Calculated properties

Measurements on ZrI2 (P21/m) find a volume of 31.61 Å³/atom (diffraction). r²SCAN+rVV10 predicts that α-zirconium diiodide in No. 11 has a volume of 32 Å³/atom.